Computed values

ZnNiPt2Sc4 in R-3m, Ta_Sc defect (14-fold site), substituted fraction x = 1/16; DFT (r2SCAN); a-axis lattice constant 4.617 Å; c 22.56 Å; mean dopant-site bond length (CN = 14) 2.918 Å; volume change per atom 0.039 %
CaIn2Ir4Ge4, (001) film, about 13 Å thick (on the ordered crystal's own axes); DFT (PBEsol); a-axis lattice constant 6.871 Å; average nearest-neighbor distance 2.505 Å; separation of the outermost nuclei along the surface normal 12.38 Å
Sc3PdAg2 in P4/mmm; DFT (r2SCAN); a-axis lattice constant 3.364 Å; c 10.19 Å
La2BaSe3 in P-3m1; DFT (r2SCAN); a-axis lattice constant 4.407 Å; c 10.97 Å; crystallographic density D_x 5.870 g/cm³; average nearest-neighbor distance 3.100 Å; minimum interatomic distance 3.049 Å
Au4InSnSb2 in Fmmm; DFT (r2SCAN); a-axis lattice constant 7.989 Å; lattice parameter b 8.083 Å; c 11.43 Å; crystallographic density D_x 11.38 g/cm³; average nearest-neighbor distance 2.841 Å; average distance from Sn to its 6 nearest neighbors 2.850 Å
Bi3GaHf2 in P-4m2; DFT (r2SCAN); a-axis lattice constant 4.045 Å; c 8.834 Å
AlN in F-43m, Sb substituting for Al, 1 in 27; DFT (r2SCAN); a-axis lattice constant 4.408 Å; mean dopant-site bond length (CN = 4) 2.192 Å; volume change per atom 2.630 %
SnNb3S6 in P6322; DFT (r2SCAN); a-axis lattice constant 5.831 Å; c 14.46 Å [expt.: a = 5.778, c = 14.394 Å (single crystal, single-crystal X-ray diffraction)]
Na2CsH3 in Immm; DFT (r2SCAN); a-axis lattice constant 4.210 Å; lattice parameter b 4.727 Å; c 11.80 Å
ZnAu4Mg2Ba in R-3m; DFT (r2SCAN); a-axis lattice constant 4.545 Å; c 29.09 Å
Mn2Te3 in P63/mcm; DFT (PBEsol); a-axis lattice constant 6.707 Å; c 5.615 Å; crystallographic density D_x 7.481 g/cm³; average nearest-neighbor distance 2.700 Å; minimum interatomic distance 2.700 Å
Cu2CdSnTe4 in Fmm2; DFT (PBEsol); a-axis lattice constant 8.752 Å; lattice parameter b 8.759 Å; c 12.25 Å; crystallographic density D_x 6.143 g/cm³; average nearest-neighbor distance 2.615 Å; average distance from Cd to its 4 nearest neighbors 2.803 Å [expt.: Cu2CdSnTe4 (monoclinic): density = 6.14 g/cm³]